PBE run on ZrTaGe₂ (Pmm2, orthorhombic), -2.4% [010] uniaxial strain finished: calculated E_gap = 0.00 eV
HSE06@PBE run on gamma-germanium nitride (Fd-3m, cubic) finished: calculated E_gap = 3.34 eV
TPSS run on IrCuAl₄ (P4/mmm, tetragonal) finished: calculated E_gap = 0.00 eV
r2SCAN run on akimotoite (magnesium metasilicate) finished: calculated E_gap = 7.11 eV [experimental value: MgSiO3 (enstatite, Pbca): band gap = 8.8 eV (300 K, normal-incidence specular reflectance)]
r2SCAN run on Cd₃SeTe₂ (P-3m1, trigonal) finished: calculated E_gap = 0.00 eV
PBE run on SnPtSe4, sheet, -1% biaxial strain in its plane finished: calculated E_gap = 0.79 eV
GW (G0W0 from PBE) run on LiBiBr₄ (C2/m, monoclinic) finished: calculated E_gap = 3.65 eV
HSE06@PBE run on ordered Na₁.₅Li₀.₅ZnS₂ (Imm2, orthorhombic), P = 20 GPa finished: calculated E_gap = 3.11 eV
WC run on rocksalt zirconium carbide (Fm-3m, cubic) finished: calculated E_gap = 0.00 eV
PBE run on HgMnS₂ (Cm, monoclinic), -2.4% biaxial strain parallel to (001), zero out-of-plane strain finished: calculated E_gap = 0.52 eV
HSE06@PBE run on corundum-type indium oxide (R-3c, rhombohedral) finished: calculated E_gap = 2.41 eV [experimental value: optical gap = 3.7 eV (corundum (α))]
HSE06@PBE run on ordered SnS₀.₅Se₁.₅, nanosheet finished: calculated E_gap = 1.45 eV
LDA (VWN) run on YAlO₃ (yttrium orthoaluminate) (I4/mcm, tetragonal) finished: calculated E_gap = 3.60 eV
PBE run on cubic double perovskite strontium magnesium tungstate finished: calculated E_gap = 2.83 eV [experimental value: Sr2MgWO6 (I4/m): optical gap = 3.6 eV (onset of absorption, approximate)]
LDA run on AlN (P-6m2) finished: calculated E_gap = 1.78 eV [experimental value: AlN (2H, P63mc): band gap = 6.2 eV (300 K)]
GW (G0W0 from PBE) run on rocksalt barium oxide (Fm-3m, cubic) finished: calculated E_gap = 3.24 eV [experimental value: band gap = 3.9 eV]
GW (G0W0 from PBEsol) run on ordered WSe₁.₅Te₀.₅ (P2₁/m, monoclinic) finished: calculated E_gap = 1.01 eV
r2SCAN run on gamma-lithium phosphate, -3% biaxial strain parallel to (001) finished: calculated E_gap = 6.82 eV [experimental value: unstrained Li3PO4 (γ, Pnma): band gap = 8.0 eV (single crystal)]
HSE06 run on FeSi-type ruthenium monosilicide (P2₁3, cubic) (remark: doubtful: the step to a band edge, which was taken from another method's bands, may not hold here) finished: calculated E_gap = 0.59 eV [experimental value: band gap = 0.26 eV (electrical transport)]
optB88-vdW run on ordered W₀.₅Mo₀.₅Te₂ (P2₁/m, monoclinic), [100], [010] shear strain component = +0.75% finished: calculated E_gap = 0.00 eV
SCAN run on BaAg2As2 (I4/mmm), +4.5% uniaxial strain along [100], other dimensions held finished: calculated E_gap = 0.00 eV
PBEsol run on TaVO₅ (I4mm, tetragonal), P = 4 GPa finished: calculated E_gap = 0.17 eV
LDA run on NiCu₂Al (R-3m, rhombohedral), +2.25% [0001] uniaxial strain finished: calculated E_gap = 0.00 eV
PBE run on IrNiGeSi (Pm, monoclinic), -2.25% biaxial strain parallel to (001), zero out-of-plane strain finished: calculated E_gap = 0.00 eV